Simulation summary

LDA run on tetragonal iron selenide in P4/nmm (remark: doubtful: it includes the strain energy of another functional's geometry) finished: E_f = -0.34 eV per atom; vs observed: formation enthalpy = -75.3 kJ/mol (298 K)
PBEsol run on rock salt barium selenide (001), 13.1 Å film finished: ⟨dNN⟩ = 3.230 Å, z_max − z_min of the slab's atomic positions = 9.799 Å, separation of the closest pair of atoms = 3.212 Å
PET-OMat-S+D3(BJ) (machine-learned potential) run on cotunnite-type calcium hydride (100), 8.9 Å film finished: surface energy γ = 0.79 J m-2
PBE run on C40 tantalum disilicide (0001) in P6222, 6.6 Å film finished: workfunction = 4.23 eV; vs observed: TaSi2 (P6222): work function = 4.71 eV (298 K)
LDA run on AgGaSeTe in P3m1, (11-20) surface, 3.8 Å film (remark: doubtful: it includes the strain energy of another functional's geometry) finished: surface energy γ = 0.05 J m-2
LDA run on orthorhombic SSeSn (110) in Imma, 8.0 Å film finished: electron affinity χ = 5.38 eV
PBEsol run on ordered TiSnTe1.5S0.5Se2, atomically thin sheet (remark: doubtful: the cells may differ in a second way, such as a distortion that only some of them made, so their differences needn't come from the stated change) finished: density of states within about 0.4 eV of the Fermi energy = 0.290 states/eV per atom
HSE06@PBE run on W3MoS2Se6 in Pm, neutral Mo-on-W antisite (site 2 of 3), 24-atom cell finished: computed widest gap in the density of states around EF = 1.230 eV, computed ε(lowest unoccupied) − ε(highest occupied) = 1.230 eV
r2SCAN run on TeSe5 in P1, neutral Se vacancy (site 2 of 5), 30-atom cell, Te-rich (remark: doubtful: it includes the strain energy of another functional's geometry) finished: formation energy E_f = 0.74 eV
PBEsol run on Al3InP2AsSb in Pmm2 (remark: doubtful) finished: conduction-band effective mass = 0.28 mₑ
PET-OMat-S (machine-learned potential) run on orthorhombic Al2CeLaSi2 in Imm2 finished: E_f = -0.62 eV per atom
PBEsol run on anatase (titanium dioxide), (110) face, 4.0 Å film finished: surface energy γ = 1.61 J m-2; vs observed: TiO2 (anatase, I41/amd): mean surface energy = 0.74 J/m² (anhydrous surface)
r2SCAN run on AlIn3BP5 in Cm finished: theoretical density = 4.184 g/cc, ⟨dNN⟩ = 2.274 Å, lattice constant a = 12.98 Å, unit-cell parameter b = 3.886 Å, lattice parameter c = 9.637 Å, β angle of the conventional unit cell = 118.8 deg
rVV10 run on hexagonal tin (0001) in P63/mmc, 3.8 Å film, hydrogen-capped finished: computed band gap Eg = 0.40 eV; vs observed: bulk Sn (Fd-3m): band gap = 0 eV (at an unstated temperature)
PBEsol run on monoclinic Cd3MgO6Zn2 in Cm finished: V/N = 13.9 Å3/atom
PBEsol run on trigonal Au2LiMg3 in P-3m1 finished: density of states within about 0.4 eV of the Fermi energy = 0.285 states/eV per atom, mixing enthalpy with respect to Pm-3m MgAu and Pm-3m MgLi = -109.2 meV atom⁻¹
HSEsol run on CdI2-type hafnium disulfide finished: computed band gap Eg = 1.54 eV; vs observed: band gap = 1.96 eV (indirect)
PBEsol run on L11 CuNi, Au substitutional on Cu, 12.5% Au finished: lattice constant a = 2.508 Å, lattice parameter c = 12.33 Å, ⟨d⟩ from the doped site to its 12 NNs = 2.538 Å, relative change in mean atomic volume = 3.837 %
r2SCAN run on Ti3CN2 in P-3m1, Sn substituting for Ti (next to 6 N), 1 in 12 finished: ΔE_sub = 6.85 eV
MS2 run on trigonal Mg3SSe2 (11-20) in P3m1, 8.3 Å film finished: E_vac − E_VBM = 6.46 eV
PBEsol run on scheelite-type PbWO4 in I41/a, (001) surface, 8.9 Å film finished: surface energy γ = 0.33 J m-2
HSE06@PBE run on In2AlSb3 in I-4m2, (100) surface, 4.6 Å film finished: computed min. direct gap = 1.614 eV
PET-OMAD-S (machine-learned potential) run on B1 lithium hydride finished: V/N = 7.8 Å3/atom; vs observed: volume = 8.45 Å³/atom (diffraction)
PET-MAD-S 1.6 (machine-learned potential) run on monoclinic ordered YSc1.5In0.5AlN4 in Pm finished: transverse wave speed cT in a polycrystalline solid = 4.666 km/s, Debye temperature from elastic constants = 682.3 K
PBEsol run on AuIn2Sb2 in P2/c finished: density of states within about 0.2 eV of the Fermi energy = 0.378 states/eV per atom
PBEsol run on monoclinic N6Sc5Y in P2/m, Ga substitutional on Sc (site 1 of 3), 1 in 10 finished: lattice constant a = 5.552 Å, unit-cell parameter b = 3.201 Å, lattice parameter c = 7.831 Å, ⟨d⟩ from the doped site to its 6 NNs = 2.229 Å, relative change in mean atomic volume = -0.963 %
r2SCAN run on HfSSe, atomically thin sheet finished: lattice constant a = 3.702 Å, unit-cell parameter b = 6.403 Å, thickness excluding van der Waals radii = 3.187 Å
LDA run on cubic Co3NiSi8 in Pm-3m, neutral Co vacancy, 24-atom cell, from the pure elements (remark: doubtful: it includes the strain energy of another functional's geometry) finished: formation energy E_f = 3.14 eV
PBE0@PBE run on CdZnTe2 in R3m, (11-20) surface, 4.5 Å film finished: E_vac − E_VBM = 6.30 eV
RPBE run on tetragonal O6PbSrTi2 in I-42m (remark: doubtful) finished: conduction-band effective mass = 0.64 mₑ
PW91 run on BiSbSe2Te, atomically thin sheet finished: computed widest gap in the density of states around EF = 0.884 eV, computed ε(lowest unoccupied) − ε(highest occupied) = 0.884 eV
PBE run on trigonal As2Ga2InP (11-20) in P3m1, 4.1 Å film finished: ⟨dNN⟩ = 2.418 Å, z_max − z_min of the slab's atomic positions = 2.935 Å, separation of the closest pair of atoms = 2.311 Å